Simulation summary

- CdZnSeTe (Pmn2₁, #31), Ga_Zn, dopant: Ga, 12.5%: DFT-r2SCAN lattice constant a 4.347 Å, lattice constant b 8.762 Å, lattice constant c 6.040 Å, mean distance from the doped site to its 4 nearest neighbours 2.655 Å, change in volume per atom 1.262 %
- wurtzite CdS, Fe_Cd, 1/18 substitution: DFT-r2SCAN lattice constant a 4.144 Å, lattice constant c 6.739 Å, mean distance from the doped site to its 4 nearest neighbours 2.364 Å, change in volume per atom -1.371 %
- CsPb₂F₅ (I4/mmm, #139): DFT-HSE06 lattice constant a 4.762 Å, lattice constant c 14.70 Å, density 6.399 g/cm³, mean distance to the nearest neighbour 2.457 Å, shortest distance between two atoms 2.315 Å
- MnNi₂Zn (P4/mmm, #123): DFT-r2SCAN lattice constant a 3.921 Å, lattice constant c 3.101 Å
- Pt2AuCu5 (I4/mmm), Co substituting for Cu (next to 8 Cu and 4 Pt), 1 in 20: DFT-r2SCAN lattice constant a 5.467 Å, lattice constant c 7.130 Å, mean distance from the doped site to its 12 nearest neighbours 2.668 Å, change in volume per atom 0.158 %
- AgVO₃ (C2/c, #15): DFT-HSE06 (remark: doubtful: this method may have relaxed the cell to another structure than the given one) lattice constant a 10.89 Å, lattice constant b 10.63 Å, lattice constant c 5.787 Å [measured: a = 10.45, b = 9.926, c = 5.526 Å (powder X-ray diffraction, on the paper's own axes)]
- In4Ga2TeSe5 (P3m1), Zn substituting for Ga (next to 1 In and 3 Se), 1 in 6: r²SCAN+D3(BJ) lattice constant a 3.999 Å, lattice constant c 24.73 Å, mean distance from the doped site to its 4 nearest neighbours 2.540 Å, change in volume per atom -0.901 %
- Ba₂Ag₂SeTeF₂ (P4mm, #99): DFT-HSE06 lattice constant a 4.446 Å, lattice constant c 9.670 Å, density 6.385 g/cm³, mean distance to the nearest neighbour 2.738 Å, mean distance from Ba to its 4 nearest neighbours 2.665 Å
- Cu₂ZnBr₄ (P4̄2m, #111), Cd_Cu, 1/8 substitution: DFT-r2SCAN lattice constant a 5.756 Å, lattice constant c 5.583 Å, mean distance from the doped site to its 4 nearest neighbours 2.869 Å, change in volume per atom 4.916 %
- CoC₄N₂H₄Cl₂, As_C in a sheet, 1/8 substitution: DFT-r2SCAN lattice constant a 3.521 Å, lattice constant b 6.827 Å, height between the outermost atoms 4.226 Å, mean distance from the doped site to its nearest neighbour 1.553 Å, change in area per atom -3.050 %
- Ti₂TaNbN₄ (I4/mmm, #139): DFT-r2SCAN lattice constant a 4.333 Å, lattice constant c 8.635 Å
- MnGaB (Cmmm, #65): DFT-r2SCAN lattice constant a 2.813 Å, lattice constant b 16.40 Å, lattice constant c 2.805 Å, density 6.953 g/cm³, mean distance to the nearest neighbour 2.060 Å, shortest distance between two atoms 1.720 Å